Computed values

[vdW-DF2] hexagonal elemental rhodium (space group P63/mmc): atomic volume = 15.3 A^3/atom; vs measured: Rh (Fm-3m): volume = 13.75 Å³/atom (diffraction)
[AM05] tetragonal strontium cadmium oxide Sr2CdO3 (space group I4/mmm): atomic volume = 15.7 A^3/atom
[r²SCAN] Ti7Ge (space group Pm-3): atomic volume = 16.7 A^3/atom
[HSE] tetragonal yttrium iridium gold carbide Y2IrAuC (space group P4/mmm): atomic volume = 19.2 A^3/atom
[rSCAN] tetragonal Pt-Al compound Pt2Al (space group I4/mmm): atomic volume = 14.6 A^3/atom
[GGA-PBEsol] rhombohedral Ba-Sr-Pd-Zn compound BaSrPdZn (space group R3m): atomic volume = 33.9 A^3/atom
[r2SCAN+D3(BJ)-ATM] rhombohedral Sb4S3SeTe2 (space group R3m): atomic volume = 27.5 A^3/atom
[SevenNet-0 (machine-learned potential)] rhombohedral LaBiRuAlO6 (space group R3), pressurized to 3 GPa: atomic volume = 11.8 A^3/atom
[r²SCAN] tetragonal B2CS (space group I-42d): atomic volume = 8.8 A^3/atom
[HSE] rhombohedral strontium orthovanadate (space group R-3m): atomic volume = 14.2 A^3/atom; vs measured: volume = 14.10 Å³/atom (diffraction)
[r²SCAN] cubic zinc thallium fluoride ZnTlF3 (space group Pm-3m): atomic volume = 14.0 A^3/atom
[vdW-DF2] hexagonal tin(II) oxide (space group P63mc): atomic volume = 22.5 A^3/atom; vs measured: SnO (P4/nmm): volume = 17.46 Å³/atom (diffraction)
[HISS+SOC] orthorhombic Nb-Zn-Ga compound Nb2ZnGa5 (space group Cmmm): atomic volume = 15.4 A^3/atom
[GAM] orthorhombic strontium platinum oxide SrPtO3 (space group Cmcm): atomic volume = 13.1 A^3/atom
[LDA] orthorhombic Ca3SiO (space group Imma): atomic volume = 19.4 A^3/atom; vs measured: Ca3SiO (Pnma): volume = 20.98 Å³/atom (diffraction)
[r²SCAN] cubic BaSnO3 (space group Pm-3m): atomic volume = 14.1 A^3/atom; vs measured: volume = 13.87 Å³/atom (diffraction)
[LDA] cubic Hf-Ir-Pd-In compound HfIrPdIn (space group F-43m): atomic volume = 16.6 A^3/atom
[r²SCAN] CaCd3Zn (space group I4mm): atomic volume = 23.4 A^3/atom
[BLYP] tetragonal barium zirconium nitride BaZrN2 (space group P4/nmm), pressurized to 16 GPa: atomic volume = 16.8 A^3/atom
[GGA-PBEsol] rhombohedral cesium gold phosphide Cs3Au3P2 (space group R-3m), under uniaxial strain of +1.5% in the [11-20] direction: atomic volume = 31.1 A^3/atom
[MACE-MPA-0 (machine-learned potential)] tetragonal zirconium aluminum silicide ZrAl2Si (space group I-4m2): atomic volume = 16.4 A^3/atom
[r²SCAN] orthorhombic potassium sodium sulfide KNaS (space group Pnma): atomic volume = 34.3 A^3/atom
[LDA] rhombohedral ordered Zn0.8Hg0.2Te (space group R3m): atomic volume = 28.1 A^3/atom
[HISS] tetragonal Hf-Ga-Al compound HfGa2Al3 (space group P-4m2): atomic volume = 17.8 A^3/atom